Task: estimate the HSE12 result for a neutral Cu vacancy (6-fold site) in YCu7O12 (Im-3) (40-atom cell).
Answer: density of electronic states g(E) within roughly 0.4 eV on either side of the Fermi level 0.133 states/eV per atom

Task: estimate the PBEsol+D3 result for neutral V<sub>S</sub> in Zn<sub>3</sub>Cd<sub>2</sub>STe<sub>4</sub> (Cm) (40-atom cell).
Answer: calculated largest E<sub>g</sub> near the Fermi energy 1.011 eV and calculated gap between the highest occupied and lowest unoccupied levels 1.011 eV

Task: estimate the HSE result for neutral V<sub>Ir</sub> in IrCa<sub>2</sub>B (R3m) (28-atom cell).
Answer: density of electronic states g(E) within roughly 0.4 eV on either side of the Fermi level 0.484 states/eV per atom

Task: estimate the HSE06+D3(BJ) result for neutral V<sub>Te</sub> (site 2 of 2) in W<sub>2</sub>S<sub>3</sub>Te (P3m1) (36-atom cell, from the pure elements) (remark: doubtful: it includes the strain energy of another functional's geometry).
Answer: formation energy 2.37 eV

Q: What does MACE-MPA-0 (machine-learned potential) give for Ta<sub>Nb</sub> (site 1 of 2) in WNbS<sub>4</sub> (Cm) (1 in 6) (remark: doubtful: it includes the strain energy of another functional's geometry)?
A: The substitution energy is -0.33 eV.

Q: What does SOGGA give for InAl5N3As3 (Cm) (remark: doubtful: it includes the strain energy of another functional's geometry)?
A: The E<sub>form</sub> is -0.42 eV per atom.

Task: estimate the GGA-PBEsol result for neutral v<sub>Si</sub> (next to 4 Si and 8 Ti) in V<sub>2</sub>Ti<sub>3</sub>ZrSi<sub>6</sub> (Pm) (24-atom cell, from the pure elements).
Answer: formation energy 2.09 eV

Q: What does HSE give for Al<sub>3</sub>GaP<sub>3</sub>As (P3m1)?
A: The calculated energy band gap is 2.22 eV.

Q: What does r²SCAN give for CaSr<sub>3</sub>S<sub>4</sub> (P4/mmm)?
A: The hole eff. mass (directional harmonic avg.) is 0.561 m_e.

Task: estimate the r²SCAN result for Ga<sub>2</sub>In<sub>2</sub>BAs<sub>5</sub> (I-4m2).
Answer: E<sub>form</sub> -0.18 eV per atom

Task: estimate the HSE result for GaZn<sub>2</sub>Hf<sub>2</sub>(110) (Cmmm) (8.0 Å film).
Answer: calculated energy band gap 0.00 eV

Task: estimate the PET-OMat-S (machine-learned potential) result for Ir<sub>2</sub>HfMg(110) (Fm-3m) (6.7 Å film).
Answer: surface energy σ 1.89 J/m^2

Task: estimate the vdW-DF2 result for Hf<sub>Sc</sub> in Ni<sub>4</sub>ScLa (F-43m) (1 in 4).
Answer: density of electronic states g(E) within roughly 0.4 eV on either side of the Fermi level 0.737 states/eV per atom

Task: estimate the CHGNet 0.3.0 (machine-learned potential) result for VUC<sub>2</sub> (Pnma).
Answer: average volume per atom 12.0 Å³/atom

Q: What does r²SCAN give for Ga<sub>4</sub>Ag<sub>3</sub>PdSr<sub>2</sub> (P-4m2)?
A: The density of electronic states g(E) within roughly 0.4 eV on either side of the Fermi level is 0.473 states/eV per atom.

Task: estimate the r²SCAN result for Pb<sub>In</sub> (site 2 of 2) in GaInSb<sub>2</sub> (R3m) (1 in 8).
Answer: density of electronic states g(E) within roughly 0.4 eV on either side of the Fermi level 0.119 states/eV per atom

Task: estimate the MACE-MPA-0 (machine-learned potential) result for Sn<sub>2</sub>CdZnAs<sub>4</sub> (P1).
Answer: G<sub>VRH</sub> 19.00 GPa, E<sub>VRH</sub> 51.00 GPa, Γ-point frequency of the computational cell's topmost phonon branch 220.1 cm-1, ν<sub>H</sub> 0.342, speed of sound (longitudinal, polycrystalline) 3.848 km s⁻¹ and speed of sound (shear waves, polycrystal) 1.885 km s⁻¹

Q: What does HSE give for BiAuCaSe<sub>3</sub>(001) (P2<sub>1</sub>/m) (9.5 Å film)?
A: The E<sub>vac</sub> − E<sub>VBM</sub> is 5.61 eV.

Task: estimate the GGA-PBEsol result for Mo<sub>5</sub>W<sub>7</sub>(100) (C2/m) (20.0 Å film).
Answer: surface energy σ 3.39 J/m^2

Q: What does GGA-PBEsol give for Pb<sub>Mo</sub> (next to 6 Mo and 2 Ta) in Mo<sub>8</sub>Ta (I4/mmm) (1 in 24)?
A: The substitution energy is 2.50 eV.

Q: What does PET-OMat-S (machine-learned potential) give for NbTa<sub>4</sub>C<sub>4</sub>(001) (I4/m) (4.4 Å film)?
A: The surface energy σ is 1.85 J/m^2.

Task: estimate the GGA-PBEsol result for neutral V<sub>Co</sub> in CoBaS<sub>2</sub>O<sub>8</sub> (R-3) (48-atom cell).
Answer: total spin moment m<sub>s</sub> of the cell 11 μB and largest atomic spin magnetic moment 2.837 μB

Experimentally, undoped VScO4 (I41/amd) has an optical gap of 3.49 eV (77 K, lowest band of the luminescence excitation spectrum).
Q: What does HSE give for Zn<sub>Sc</sub> in scheelite-type VScO<sub>4</sub> (I4<sub>1</sub>/a) (1 in 10)?
A: The calculated largest E<sub>g</sub> near the Fermi energy is 3.784 eV, the calculated gap between the highest occupied and lowest unoccupied levels is 0.000 eV, the total spin moment m<sub>s</sub> of the cell is 1 μB and the largest atomic spin magnetic moment is 0.050 μB.

Task: estimate the PET-OMat-S (machine-learned potential) result for Cd<sub>3</sub>Mg<sub>2</sub>S<sub>4</sub>Te (R3m).
Answer: G<sub>VRH</sub> 16.13 GPa, E<sub>VRH</sub> 43.50 GPa, second-order elastic constant C<sub>11</sub> 74.10 GPa, second-order elastic constant C<sub>12</sub> 36.03 GPa, second-order elastic constant C<sub>13</sub> 31.99 GPa and second-order elastic constant C<sub>33</sub> 82.63 GPa